First-principles data

r²SCAN+rVV10 predicts that SnMoS2Se2 (space group P3m1) (+0.75% biaxial strain in the (0001) plane) has a V/N of 21.8 Å³ per atom.
PET-MAD-S 1.6 (machine-learned potential) gives hexagonal Rh₂Al₅ (space group P6₃/mmc) a V/N of 15.1 Å³ per atom.
PBE+D3(BJ) predicts that tetragonal CdSnO₂ (space group I4mm) has a V/N of 18.4 Å³ per atom.
PET-OMat-S (machine-learned potential) predicts that trigonal GaAlNP (space group P3m1) has a V/N of 15.9 Å³ per atom.
LDA gives rhombohedral Bi₈Te₉ (space group R3̄m) a V/N of 33.2 Å³ per atom. Experiment gives it a volume of 34.02 Å³/atom (diffraction).
PET-OMat-S (machine-learned potential) gives rhombohedral ZrTa₆C₇ (space group R3̄m) a V/N of 11.4 Å³ per atom.
PET-MAD-S 1.6 (machine-learned potential) gives TiPtCuAl3 (space group Amm2) a V/N of 14.5 Å³ per atom.
GGA-PBEsol gives rhombohedral Ag₅AsBr₂ (space group R3̄m) a V/N of 22.2 Å³ per atom.
SevenNet-l3i5 (machine-learned potential) gives orthorhombic BaSrCuO₃ (space group Imm2) a V/N of 16.3 Å³ per atom.
revPBE gives HfZrO4 (space group P-4m2) a V/N of 11.7 Å³ per atom.
PET-OMat-S+D3(BJ) (machine-learned potential) gives pyrochlore cadmium pyroantimonate a V/N of 12.7 Å³ per atom.
GGA-PBE gives tetragonal ScGaN₂ (space group P4/mmm) (at 6 GPa) a V/N of 10.5 Å³ per atom.
revPBE predicts that rock-salt tantalum carbide (space group Fm3̄m) has a V/N of 11.3 Å³ per atom. As measured, it has a volume of 11.04 Å³/atom (diffraction).
PET-MAD-S 1.6 (machine-learned potential) predicts that tetragonal Hf₃ZrO₈ (space group P4̄2m) (+0.5% isotropic strain within the (001) plane) has a V/N of 11.3 Å³ per atom.
r²SCAN predicts that RuCo2PdSi8 (space group Pmmm) has a V/N of 13.8 Å³ per atom.
GGA-PBEsol predicts that rhombohedral SnGe₃Te₄ (space group R3̄m) has a V/N of 27.0 Å³ per atom.
GGA-PBE predicts that cubic LiMnAu₂ (space group Fm3̄m) (at 2 GPa) has a V/N of 15.7 Å³ per atom.
PET-MAD-S 1.6+D3(BJ) (machine-learned potential) predicts that monoclinic BiSbTe₃ (space group Cm) has a V/N of 34.0 Å³ per atom.
r²SCAN predicts that W2Mo (space group Cmme) (+1.2% biaxial strain in the (001) plane) has a V/N of 16.1 Å³ per atom.
PET-OMat-S (machine-learned potential) gives tetragonal lanthanum tantalate (LaTaO₄) (space group P4̄m2) (at 4 GPa) a V/N of 12.4 Å³ per atom. Experiment gives LaTaO4 (Cmc21) at ambient pressure a volume of 13.70 Å³/atom (diffraction).
GGA-PBEsol gives tetragonal BiSe₃ (space group P4/mmm) a V/N of 25.2 Å³ per atom.
SevenNet-0 (machine-learned potential) gives Ge5S4Se (space group I4/mmm) (remark: doubtful: it relaxed to a cell whose proportions differ from the given one's by over 8%) a V/N of 22.9 Å³ per atom.
PET-MAD-S 1.6 (machine-learned potential) gives zinc-blende GaP (space group F-43m) a V/N of 20.2 Å³ per atom. In the lab, it shows a volume of 20.24 Å³/atom (diffraction).
SevenNet-l3i5+D3(BJ) (machine-learned potential) predicts that cubic perovskite strontium titanate (-0.5% isotropic strain within the (001) plane) has a V/N of 11.9 Å³ per atom. As measured, unstrained SrTiO3 (Pm-3m) has a volume of 11.91 Å³/atom (diffraction).
LDA gives tetragonal SnGeC₁₄ (space group P4̄m2) (+1% isotropic strain within the (001) plane) a V/N of 7.4 Å³ per atom.
WC predicts that rhombohedral NbVC₂ (space group R3̄m) has a V/N of 10.0 Å³ per atom.
PET-OMat-S (machine-learned potential) gives cubic BaSrMgReO₆ (space group F4̄3m) a V/N of 13.2 Å³ per atom.
r²SCAN gives monoclinic Ta₅WN₃ (space group Cm) a V/N of 13.2 Å³ per atom.
r²SCAN predicts that WMo3N4 (space group C2/m) (+2.4% biaxial strain in the (100) plane) has a V/N of 10.4 Å³ per atom.
GGA-PBEsol gives tetragonal molybdenum phosphide (MoP) (space group I4₁md) a V/N of 14.2 Å³ per atom. Measurements on MoP (P-6m2) find a volume of 14.35 Å³/atom (diffraction).
GGA-PBEsol gives hexagonal K₁₀N₃I (space group P6̄m2) a V/N of 36.2 Å³ per atom.
r²SCAN+rVV10 gives monoclinic Ge₂BiSb₃Te₈ (space group Pm) a V/N of 30.7 Å³ per atom.